cubic GaFeIr$_2$ in Fm-3m by DFT (r2SCAN) → atomic volume 13.7 Å³ per atom
tetragonal NaSbTe$_2$ in I4$_1$/amd by r2SCAN+rVV10 → atomic volume 30.3 Å³ per atom
trigonal CsSb$_3$Te$_2$ in P-3m1 by r2SCAN+rVV10 → atomic volume 35.4 Å³ per atom
AgCs$_2$SbCl$_6$ double perovskite in Fm-3m by DFT (r2SCAN) → atomic volume 30.7 Å³ per atom [measured: volume = 30.32 Å³/atom (213 K, diffraction)]
triclinic ZnP$_2$S$_3$ in P-1 by r2SCAN+rVV10 → atomic volume 20.4 Å³ per atom
CsHgCl in P4/nmm by hybrid DFT (HSE06) → atomic volume 56.9 Å³ per atom
LiSbS2 in P41212 by r2SCAN+rVV10 → atomic volume 20.5 Å³ per atom
monoclinic Si$_2$PS$_3$ in P2/m by HSE06+D3 → atomic volume 21.2 Å³ per atom
orthorhombic AlC$_2$N$_3$Te in Pmmn by r2SCAN+rVV10 → atomic volume 18.9 Å³ per atom
tetragonal BiDyOS$_2$ in P4/nmm by DFT (r2SCAN) → atomic volume 21.5 Å³ per atom
orthorhombic Mo$_2$Ta$_5$B$_4$C$_4$ in Immm by DFT-PBEsol → atomic volume 10.4 Å³ per atom
orthorhombic Hg$_2$BF$_5$ in Imm2 by rev-vdW-DF2 → atomic volume 17.0 Å³ per atom
orthorhombic AgLaLi$_2$ in Cmcm by DFT (r2SCAN) → atomic volume 23.9 Å³ per atom
ZnGa6Al in Pm by r2SCAN+rVV10 → atomic volume 18.7 Å³ per atom
Li2GeO3 in P61 by DFT (r2SCAN) → atomic volume 10.5 Å³ per atom [measured: Li2GeO3 (Cmc21): volume = 10.66 Å³/atom (diffraction)]
orthorhombic AuBaTeF in Cmme by r2SCAN+rVV10 → atomic volume 25.9 Å³ per atom
orthorhombic SbHCO in Pmn2$_1$ by DFT (r2SCAN) → atomic volume 12.3 Å³ per atom
KN3 in C2/m by r2SCAN+rVV10 → atomic volume 15.9 Å³ per atom [measured: KN3 (I4/mcm): volume = 16.62 Å³/atom (diffraction)]
rhombohedral Ti$_6$C$_3$O$_4$ in R-3m by DFT (r2SCAN) → atomic volume 10.5 Å³ per atom
LiAl(SeO₃)₂ in P3 by DFT (r2SCAN) → atomic volume 12.5 Å³ per atom
PrGaO3 in Pnma by DFT (r2SCAN) → atomic volume 11.7 Å³ per atom
HBO2 in Cc by r2SCAN+D4 → atomic volume 6.9 Å³ per atom [measured: HBO2 (P21/c): volume = 8.79 Å³/atom (183 K, diffraction)]
cubic Tl$_3$Er in Pm-3m by DFT (r2SCAN) → atomic volume 26.0 Å³ per atom [measured: volume = 25.32 Å³/atom (diffraction)]
rhombohedral Ga$_4$Zn$_9$Cu$_{10}$Ni$_3$ in R-3m by DFT (r2SCAN) → atomic volume 12.3 Å³ per atom